DFT results

the gas-phase dissociative electron attachment e⁻ + SiH2I2 → SiH2I + I⁻ / ωB97M-V//ωB97X-D3(BJ) (remark: not checked against measurements) / thermochemical threshold at 0 K 0.12 eV
P21/c monoclinic HfO₂ with cation-site Gd (6.25%) and anion-site F (3.12%), zero stress, one Hf₃₀Gd₂O₆₂F₂ special quasirandom structure (SQS) / DFT-PBEsol (remark: not checked against measurements) / shortest axis of the pseudocubic unit cell 5.133 Å / intermediate edge length of the pseudocubic cell 5.195 Å / longest pseudocubic lattice constant 5.296 Å
aqueous conversion of [Ga(C2H6O2)(H2O)4]³⁺ (octahedral, singlet, ligand bound by 2 alcohol OH, protonated at coordinated alcohol O ×2) to [Ga(C2H6O2)(H2O)5]³⁺ (octahedral, singlet, ligand bound by 1 alcohol OH, protonated at alcohol O and coordinated alcohol O), balanced by liquid water; ligand, in any protonation state: ethylene glycol / r²SCAN-D4/SMD//B3LYP-D4 with no outer waters (remark: not checked against measurements) / standard Gibbs energy change (ΔG°, 25 °C) -11.3 kJ/mol
a-Si₃N₄ with 4.3 NH₂/nm² and 4.3 NH/nm², reaction N-H* + Mo(NtBu)2(NMe2)2 → N-Mo(NtBu)2(NMe2)* + HNMe2 (Mo(NtBu)2(NMe2)2 = bis(tert-butylimido)bis(dimethylamido)molybdenum) at a full inhibitor layer of acetic acid (bound by AcOH + NH2* → C2H3O2* + NH3; 4.3 per nm²), 1.16 nm² surface unit cell / optB88-vdW//r²SCAN+rVV10 (remark: not checked against measurements; an unconfirmed saddle; its edge-sharing tetrahedra may be unusually reactive; one patch of a glass that a learned potential made; the slab has a lower form) / transition-state energy relative to the separated reactants 0.94 eV / E_TS(inhibited) − E_TS(uninhibited), each at its best site 1.51 eV
amorphous Al2O3 with 7.2 OH per nm², intact adsorbed acetic acid, coverage 0.90 per nm² / r²SCAN on r²SCAN+rVV10 geometries (remark: one small patch, and a learned potential made the glass; the surface is metastable, as it has a lower form) / vacuum level (VL) shift due to the adsorbate, referenced to the adsorbate-free surface -0.57 eV
Au₀.₇₅Pt₀.₂₅ (fcc, random solid solution) / DFT-r2SCAN / ⟨q_Bader(Au)⟩ 0.03 e / ⟨q_Bader(Pt)⟩ -0.08 e
Au₄Ca₅ in P2₁/c, r2SCAN-relaxed structure, c < a < b / LAK + Boltzmann transport with a constant mean free path (remark: the same calculation in r2SCAN missed its lab check) / ordinary Hall effect (OHE) coefficient averaged over orientations at 295 K (weak field, negative for electrons) -2.21 ×10⁻¹⁰ m³/C
antiperovskite InSc₃C / DFT-r2SCAN / cell length a 4.543 Å [expt.: a = 4.54 Å (powder)]
bimolecular gas-phase exchange RhCl(CO)₂ + AlH(CH₃)₂ → RhH(CO)₂ + Al(CH₃)₂Cl / transition-state theory with Eckart tunneling on ωB97M-V//ωB97X-D3(BJ) (remark: not checked against measurements; in ωB97M-V at 300 °C it's limited by collisions, so only an upper bound; overstated, as the saddle lies below the reactants; the pair may be trapped as a complex) / high-pressure-limit log₁₀(reaction efficiency per collision) at 100 °C 0.0 / high-pressure-limit log₁₀(reaction efficiency per collision) at 200 °C 0.0 / high-pressure-limit log₁₀(reaction efficiency per collision) at 300 °C 0.0 / high-pressure-limit log₁₀(reaction efficiency per collision) at 400 °C 0.0
wurtzite AlN with Sc on 41.7% of the cation sites, (0001) film at +1% biaxial strain, one quasi-random Al28Sc20N48 cell, single domain / DFT (LDA) (remark: not checked against measurements) / C11 297 GPa / C12 170 GPa / C13 148 GPa / C33 115 GPa / C44 119 GPa
vapor-phase ZnCl(OAc) splitting into neutral ZnCl and OAc fragments / r²SCAN-D4//ωB97X-D3(BJ) (remark: not checked against measurements) / BDE(0 K) 4.01 eV
O on N's site beside a vacancy of N in free-standing monolayer h-BN / rev-vdW-DF2 (remark: depends on the cell's size; a lower bound, as the guest's own compounds aren't counted; not checked against measurements) / neutral-state formation energy, B-rich, relative to O₂ gas for O 1.02 eV / neutral-state formation energy, N-rich, relative to O₂ gas for O 6.12 eV